RuPdGaAl (#216) | optB88-vdW | theoretical Eg: 0.00 eV
SnZrI₅Cl (#1) | hybrid DFT (HSE06) | theoretical Eg: 2.00 eV
In₂Al₅As₆Sb (#160), -0.75% biaxial strain in the (0001) plane | DFT (PBEsol) | theoretical Eg: 0.00 eV
Sc₃SbBi₂ (#164) | OFR2 | theoretical Eg: 0.00 eV
CsCuC2 (P4/mmm), on the lattice of RbCuC2 | hybrid DFT (HSE06) | theoretical Eg: 2.72 eV
layered LiCoO₂ (#166) | DFT (r2SCAN) (remark: doubtful: two programs disagree under PBEsol) | theoretical Eg: 1.90 eV
Ga2AsPSe6Te2 (P1) | r2SCAN50 | theoretical Eg: 3.11 eV
LuIr₂Al₃ (#191) | DFT (PBEsol) | theoretical Eg: 0.00 eV
KSnSb (#156), on the lattice of RbSnSb | M06-SX | theoretical Eg: 0.59 eV [expt.: unstrained KSnSb (P63mc): band gap 0.54 eV (powder, diffuse reflectance)]
Li₂BaHfO₄ (#121), on the lattice of Li2BaTiO4 | DD-RSH-CAM | theoretical Eg: 7.18 eV
SrAgSCl (#129) | DFT (PBEsol) | theoretical Eg: 1.24 eV
ordered Sr₀.₅Ca₀.₅N₂ (#5), +2% uniaxial strain along [010], other dimensions held | hybrid DFT (HSE06) | theoretical Eg: 0.00 eV